1. Hg3Zn3S4Se2 [P3m1]: r²SCAN (remark: without LO-TO splitting) ω_max(Γ) 326 cm^-1
2. TiMo3 [P4/mmm]: r²SCAN resistivity–mean free path product in the basal plane 6.550 10⁻¹⁶ Ω m², bulk resistivity × MFP, c direction 6.224 10⁻¹⁶ Ω m², structural energy difference relative to the Immm form 42.09 meV per atom
3. Cd2BeSSe2 [P3m1]: AM05 (remark: doubtful: it includes the strain energy of another functional's geometry) ΔH_f -0.58 eV/atom
4. RhNiCuGa [F-43m]: r²SCAN volume 12.3 Å³/atom
5. KH2N [P2_1/m]: GW (G0W0 from HSE06) calculated energy gap 5.44 eV
6. SrCa2Sb2 [P-3m1]: PET-OMat-S+D3(BJ) (machine-learned potential) (remark: without LO-TO splitting) ω_max(Γ) 193 cm^-1
7. ordered Mg0.2Zn0.8Se0.6Te0.4 [R3m]: PET-MAD-S 1.6 (machine-learned potential) elastic stiffness c44 18.58 GPa, ν (Hill average) 0.297, longitudinal sound velocity v_l (polycrystalline) 4.034 km s⁻¹, S-wave velocity of the polycrystalline material 2.166 km s⁻¹, Θ_D (elastic) 243.7 K
8. tetragonal BaTiO3 [P4mm], -2.4% (110) biaxial strain: PET-OMat-S (machine-learned potential) volume 13.0 Å³/atom; vs measured: unstrained BaTiO3 (P4mm): volume = 12.86 Å³/atom (diffraction)
9. ZnZrO3 [R-3]: SevenNet-0 (machine-learned potential) isotropic shear modulus μ (Hill approximation) 28.80 GPa, polycrystalline Young's modulus (Hill) 81.29 GPa, elastic stiffness c11 252.6 GPa, elastic stiffness c12 149.3 GPa, elastic stiffness c13 100.6 GPa, elastic stiffness c33 193.9 GPa
10. Cu2Ga2S5 [P-3m1]: HSE calculated energy gap 0.00 eV
11. MgZnGe [F-43m]: GAM ΔH_f 0.33 eV/atom
12. ordered Ir3Si0.5Ge0.5 [I-42m]: r²SCAN density of electronic states g(E) within roughly 0.2 eV on either side of the Fermi level 0.539 states/eV per atom
13. ZnGa2PbN4 [Pmm2]: GGA-PBEsol volume 12.9 Å³/atom
14. InGeTe2 [R-3m], +3% (0001) biaxial strain: PET-OMAD-S (machine-learned potential) volume 28.0 Å³/atom
15. Ti3Co2Cu [P4/mmm], -3% biaxial strain in the (001) plane: r²SCAN volume 13.3 Å³/atom
16. Au2Cu [I4/mcm]: WC (remark: doubtful: it includes the strain energy of another functional's geometry) ΔH_f 0.04 eV/atom
17. NbAuAl2 [P4/mmm], in the NbRhAl2 lattice: r²SCAN (remark: doubtful) intraband plasma frequency ω_p (E ∥ c) 5.002 eV
18. BeCd3STe3 [R3m]: GGA-PBEsol m_h* (harmonic average over directions) 0.185 m0, isotropic shear modulus μ (Hill approximation) 17.69 GPa, polycrystalline Young's modulus (Hill) 47.25 GPa, elastic stiffness c11 71.92 GPa, elastic stiffness c12 32.96 GPa
19. K2Na2OSe [P4mm]: Hartree-Fock highest zone-center phonon frequency of the computed cell 286.0 cm^-1
20. SrAg2Se2 [P-3m1]: LDA volume 23.2 Å³/atom
21. V3GaO8 [Cm]: HSE magnetization M 0.17 Bohr magnetons per atom
22. Rh3Ag2Sb [P-3m1], -1.2% (0001) biaxial strain: optB86b-vdW density of electronic states g(E) within roughly 0.2 eV on either side of the Fermi level 0.874 states/eV per atom
23. ZrHfN2 [Pmmn]: r²SCAN bulk resistivity at room temperature 18.6 uOhm cm
24. ordered In0.5Al0.5Bi [Pmmn]: LDA density of electronic states g(E) within roughly 0.2 eV on either side of the Fermi level 0.412 states/eV per atom
25. Na2AlI3 [Immm]: GGA-PBEsol volume 33.5 Å³/atom
26. CsMg4PAs2 [P4/mmm], -1% (100) biaxial strain: r²SCAN (remark: without LO-TO splitting) ω_max(Γ) 327 cm^-1
27. AlB2P3 [P3m1], at 10 GPa: r²SCAN volume 13.4 Å³/atom
28. SbNO [Cc]: PBEsol on HSE06 bands with spin–orbit coupling spherically averaged electron mobility μ_n (300 K) 64.32 cm²/Vs
29. Ti3Rh2Pd [P4/mmm]: LDA (remark: doubtful: it includes the strain energy of another functional's geometry) ΔH_f -0.66 eV/atom
30. Ca6SnS8 [Fm-3m]: PET-MAD-S 1.6 (machine-learned potential) volume 24.3 Å³/atom
31. CdGaAlSeS2Te [P1], in the MgGaAlSeS2Te lattice: HISS calculated direct gap E_g,dir 3.058 eV
32. Ca3SnSe4 [Cmmm]: r²SCAN volume 26.8 Å³/atom